As16S17 (space group P1) | G0W0 with spin-orbit coupling | calculated band-gap energy: 3.1 eV
Cu3Ni4ZrO12 (space group Im-3) | r²SCAN | D_calc: 6.49 g/cm^3 | E_hull (compound itself excluded from the hull): 52 meV atom⁻¹ | cohesive energy Ec: 4.80 eV per atom | DOS(EF): 0.20 per eV per atom
Ca7HgMo8O32 (space group I-4, #82) | r2SCANh | D_calc: 4.73 g/cm^3 | E_hull (compound itself excluded from the hull): 4 meV atom⁻¹
Al35MoN36 (space group P3m1) | HSEsol | volume per atom: 10 Å³ per atom
ScSbS3 (space group P2_1/m, #11) | HSE06 | calculated band-gap energy: 1.8 eV
MnFeCo14 (space group Cmmm, #65) | r²SCAN | volume per atom: 11 Å³ per atom
Ag2ZnSiTeS3 (space group Cm, #8) | HSE06 | calculated band-gap energy: 1.6 eV
CuAl5Se8 (space group F-43m, #216) | r²SCAN | ε∞ (r2SCAN): 7.39
chalcopyrite CdSnP2, (110)-oriented surface, slab: large | the study of adsorption in HSE06 (starting from r2SCAN's structures) | ΔE_ads(CO) at the HSE06 level: -0.56 eV
Bi2GeO5 (space group Cmc2_1, #36), (401)-oriented surface | r²SCAN (remark: may be polar) | surface energy γ: 0.9 J/m²
La3Mn4Sn4 (space group Immm, #71) | r²SCAN | magnetization M: 0.0 μB/atom
ordered Hf0.5Zr0.5O2 (space group P-4m2, #115), Si at an interstitial site (Si(i)) | the study of a defect (r2SCAN, against HSE06's band edges, with one trapped carrier's self-interaction removed) | defect formation energy (DFE) with EF at the center of the band gap, under defect-favoring growth conditions: -0.23 eV | formation energy of the interstitial with the Fermi level at midgap, referenced to the pure element: -0.25 eV
NbNi4 (space group I4/m, #87), (121)-oriented surface, slab: large | BEEF-vdW, on RPBE's structures | energy of adsorption Ead of hydrogen at the BEEF-vdW level: -0.52 eV | energy of adsorption Ead of sulfur at the BEEF-vdW level: -2.37 eV | BEEF-vdW adsorption energy of H relative to that of S: 1.85 eV
MnCo (space group R-3m, #166), ISPIN = 1 | r²SCAN | formation energy per atom: 0.5 eV per atom
MgScSe2 (space group P4/mmm), no spin | r²SCAN | volume per atom: 21 Å³ per atom
AcTiGe3 (space group P63/mmc), (10-10) surface | r²SCAN | electron work function: 3.8 eV
Y2Cu2Pb (space group P4/mbm) | r²SCAN | formation energy per atom: -0.4 eV per atom
Co2PdNb4Se12 (space group C2/m, #12) | r2SCAN+rVV10 | volume per atom: 21 Å³ per atom
LaAu4Ge2 (space group Cmmm), (131) surface | r²SCAN | ΔE_ads of undissociated NH3 at the r²SCAN level: -1.05 eV
Ti2Si (space group I4/mcm, #140), dilute limit of Pd doping | r²SCAN | solution energy of Pd: -0.37 eV | enthalpy of solution of Pd at saturation: 0.99 eV | V(cell with one Pd solute) − V(pristine cell): 4.7 Å³
YCu9Sn2 (space group P4/mbm, #127), (110)-oriented surface, slab: large | RPBE | DFT (RPBE) adsorption energy for O*: -0.35 eV
ScPtCu2 (space group I4/mmm, #139), (111)-oriented surface | r²SCAN | surface energy γ: 1.7 J/m²
Fe7Co2 (space group P-3m1, #164) | r2SCAN+rVV10 | formation energy per atom: -0.1 eV per atom
Cr4OsGaC2 (space group Pmmn), no spin | r²SCAN | volume per atom: 11 Å³ per atom
AuGeTe (space group Pmn2_1, #31) | HSE06 with spin-orbit coupling | calculated band-gap energy: 0.0 eV
Co15AgB16 (space group Cm) | r²SCAN | formation energy per atom: -0.2 eV per atom
MnFe6Co (space group R-3m, #166), Be at an interstitial site (Be(i)) | r²SCAN | binding energy Eb of one inserted Be atom: -2.56 eV | relaxation volume Ω_rel of an interstitial beryllium atom: 13.0 Å³ | change in the cell's net magnetic moment due to a single beryllium interstitial: 1.25 μ_B
scheelite-type LuVO4 | r2SCAN+rVV10 | D_calc: 7.16 g/cm^3 | E_hull (compound itself excluded from the hull): -192 meV atom⁻¹ | cohesive energy Ec: 6.77 eV per atom [lab value: LuVO4 (zircon-type, I41/amd): density 6.266 g/cm³ (single crystal, 296 K, X-ray density, single-crystal X-ray diffraction)]
A15 Nb3Sn (space group Pm-3n, #223), (100)-oriented surface | r2SCAN+rVV10 | electron work function: 4.0 eV
CaLaNiFeO6 (space group Pc) | r²SCAN | maximum on-site magnetic moment: 2.76 μ_B | μ0M: 0.53 T | E(lowest non-FM order) − E(FM): 29 meV per magnetic atom
Sc3PbC (space group Pm-3m, #221) | r²SCAN | shear modulus G: 84 GPa | Young's modulus: 198 GPa
LiI (space group P6_3mc, #186) | HSE06 | calculated minimum direct band gap: 5.48 eV [lab value: LiI (P63mc): optical gap 6.12 eV (film, exciton spectrum)]